DFT results

Task: estimate the DD-r²SCANH result for HgBe7S5Se3 (space group P3m1).
Answer: calculated smallest direct gap 2.436 eV and median energy of the optical transitions 8.279 eV

Task: estimate the PBEsol result for hexagonal BiLiBa (space group P6_3/mmc).
Answer: calculated smallest direct gap 0.585 eV

Q: What does HSE06+D3(BJ) give for monoclinic As2SSe2 (space group C2/m) (under an applied pressure of 0.5 GPa)?
A: The calculated smallest direct gap is 1.246 eV.

Q: What does HSE06 give for rhombohedral SnC (space group R3m)?
A: The calculated smallest direct gap is 1.643 eV.

Q: What does HSE06 give for tetragonal SiGe4C3 (space group I-42m) ((100) biaxial strain, ε = +1.5%)?
A: The calculated smallest direct gap is 0.995 eV, the energy relative to the unstrained cell is 5.616 meV/atom and the mean in-plane stress, positive in tension is 4.236 GPa.

Task: estimate the rev-vdW-DF2 result for In3GaSe3S (space group R3m) (+3.6% shear strain between [11-20] and [0001]).
Answer: calculated smallest direct gap 0.238 eV

Task: estimate the GW (G0W0@r²SCAN) result for La4NiO8 (space group Cmmm).
Answer: calculated smallest direct gap 2.430 eV

Task: estimate the PBEsol result for rhombohedral CuLuO2 (space group R-3m).
Answer: calculated smallest direct gap 2.693 eV

Q: What does M08-HX give for Si2N2O (space group Cmc21) (+1.2% shear strain between [100] and [001])?
A: The calculated smallest direct gap is 8.267 eV.

Q: What does HSE06 give for tetragonal InCs2H5 (space group P4/mmm)?
A: The calculated smallest direct gap is 2.902 eV and the hole mass (harmonic mean over directions) is 0.789 m_e.

Q: What does HSE06 give for monoclinic AuLaO2 (space group P2/c)?
A: The calculated smallest direct gap is 2.109 eV.

Task: estimate the r²SCAN result for tetragonal Cs2TeAt6 (space group I4/m) (lattice parameters set to Rb2TeAt6 values).
Answer: calculated smallest direct gap 1.295 eV

Task: estimate the TASK result for vacancy-ordered double perovskite Rb2SeBr6.
Answer: calculated smallest direct gap 2.846 eV

Task: estimate the GW (G0W0@PBE) result for Li2O (space group Fm-3m).
Answer: calculated smallest direct gap 7.897 eV

Task: estimate the TPSS result for S (space group C2/c).
Answer: calculated smallest direct gap 2.281 eV

Q: What does HSE06 give for Ca4N2Se (space group Cmcm) (at 10 GPa)?
A: The calculated smallest direct gap is 2.092 eV.

Task: estimate the DD-r²SCANH+SOC result for orthorhombic CO2 (space group Pbcn).
Answer: calculated smallest direct gap 12.08 eV

Q: What does r²SCANh give for beta-MgMoO4 (space group C2/m)?
A: The calculated smallest direct gap is 5.140 eV.
When it is measured, the band gap is 4.97 eV (single crystal, optical absorption edge).

Q: What does QSGW give for hexagonal LiO (space group P6_3/mmc) (-4.5% biaxial (10-10) strain at constant perpendicular cell length)?
A: The calculated smallest direct gap is 7.754 eV.
Experiment gives unstrained LiO (P63/mmc) an optical gap of 3.0 eV (powder, 295 K, UV/Vis diffuse reflectance).

Task: estimate the HSE06 result for orthorhombic BaSi2 (space group Pnma) ((100) biaxial strain, ε = +2.4%).
Answer: calculated smallest direct gap 1.396 eV
Measurements on BaSi2 (Pnma) find a smallest direct gap of 1.39 eV (film, 500 nm, 295 K, direct absorption edge from photocurrent spectrum).

Task: estimate the HSE06 result for tetragonal ordered Cs0.25Rb0.25K0.5CaAs (space group I4mm).
Answer: calculated smallest direct gap 2.181 eV

Q: What does HSE06 give for Hf2Pt2S3Se5 (space group Pm)?
A: The calculated smallest direct gap is 0.972 eV and the median energy of the optical transitions is 3.415 eV.

Q: What does HSE06 give for PbZrO3 (space group P21/m)?
A: The calculated smallest direct gap is 4.201 eV.

Q: What does HSE06 give for MgPbZn2Te4 (space group Amm2)?
A: The calculated smallest direct gap is 1.967 eV and the hole mass (harmonic mean over directions) is 0.479 m_e.